## V₂O₅ (vanadium pentoxide) (P1̄)
r²SCAN+D3(BJ) results
volume: 12.9 Å³ per atom
lab value: V2O5 (Pmmn): volume 12.65 Å³/atom (diffraction)

## TaWCo₆ (Pmm2), (001) in-plane biaxial strain of -1%
PET-OMat-S (machine-learned potential) results
volume: 11.7 Å³ per atom

## TiTaO4 (P2/c)
DFT (PBEsol) results
volume: 11.0 Å³ per atom

## PtS2F2 (C2/m), at 4.5 GPa
rev-vdW-DF2 results
volume: 16.7 Å³ per atom

## Cr₃W₆Re₂ (C2/m)
HISS results
volume: 14.5 Å³ per atom

## Al6As5Sb (P3m1)
DFT (LDA) results
volume: 23.3 Å³ per atom

## CuNi2AuIn2 (Cmmm), +1.5% uniaxial strain along [001]
DFT (r2SCAN) results
volume: 17.2 Å³ per atom

## Y₂SeO₆ (I4̄2m), (110) in-plane biaxial strain of -2%
DFT (r2SCAN) results
volume: 13.2 Å³ per atom

## body-centered cubic silver, +3.6% strain applied along the [001] axis
SCC-DFTB (tight binding) results
volume: 19.2 Å³ per atom
lab value: unstrained Ag (Fm-3m): volume 17.05 Å³/atom (293 K, diffraction)

## Mn2Ni4PtPd (Pmmm)
HISS results
volume: 13.9 Å³ per atom

## Co4Cu5Ni (P2/m), +0.8% uniaxial strain along [100]
EAM (force field) results
volume: 11.4 Å³ per atom

## Pb₄STe₃ (P4/mmm), +2% strain applied along the [001] axis
GFN1-xTB (tight binding) results
volume: 29.2 Å³ per atom

## TiZrCN (P4/mmm)
PET-OMAD-S (machine-learned potential) results
volume: 11.0 Å³ per atom

## CoTi₂Te₄ (C2/m)
DFT (r2SCAN) results
volume: 22.4 Å³ per atom

## AgInCdSiSe4 (I-4)
vdW-DF3-opt1 results
volume: 28.3 Å³ per atom

## ZrTiCo₂ (P4₂/mmc)
PET-OMat-S (machine-learned potential) results
volume: 14.8 Å³ per atom

## BaSrCa2Sb2O (I4mm)
DFT (PBEsol) results
volume: 28.3 Å³ per atom

## Bi₃SbO₂S₄ (Cm), pressurized to 4.5 GPa
DFT (r2SCAN) results
volume: 20.8 Å³ per atom

## Zr₂FeRh (Cmmm)
DFT (r2SCAN) results
volume: 17.1 Å³ per atom

## Al₆Te₂Se₃S (P3m1), (0001) in-plane biaxial strain of +1%
rev-vdW-DF2 results
volume: 26.8 Å³ per atom

## Pt₃Ni₄Si (P4/mmm), pressurized to 9 GPa
GAM results
volume: 12.2 Å³ per atom

## MgCdSn₄O₆ (Pm), (001) in-plane biaxial strain of +2%
rev-vdW-DF2 results
volume: 18.4 Å³ per atom

## Y6ScAlN8 (P2/m)
hybrid DFT (HSE06) results
volume: 13.3 Å³ per atom

## Ru (Fm-3m), +1% biaxial strain in the (111) plane
GFN1-xTB (tight binding) results
volume: 14.3 Å³ per atom
lab value: unstrained Ru (P63/mmc): volume 13.55 Å³/atom (diffraction)

## VTi₂Si₃C₆ (P3m1), pressurized to 8 GPa
WC results
volume: 11.0 Å³ per atom

## MgMnRhPt (F4̄3m)
HSEsol results
volume: 14.5 Å³ per atom

## Hg₄ZnSeTe₄ (I4̄m2)
DFT (r2SCAN) results
volume: 32.9 Å³ per atom

## BaSrPbRuO₆ (F4̄3m)
MACE-MPA-0 (machine-learned potential) results
remark: not the ground state
volume: 15.1 Å³ per atom

## Mg4SSe2Te (Aem2)
PET-OMat-S (machine-learned potential) results
volume: 27.6 Å³ per atom

## Sc₄Ru₃Pd (I4₁/amd)
GAM results
volume: 17.2 Å³ per atom

## vacancy-ordered double perovskite Cs2PtCl6 (Fm-3m)
WC results
volume: 28.9 Å³ per atom
lab value: volume 29.41 Å³/atom (diffraction)

## Mg₄TaNbO₉ (P3c1)
PET-OMat-S (machine-learned potential) results
volume: 11.1 Å³ per atom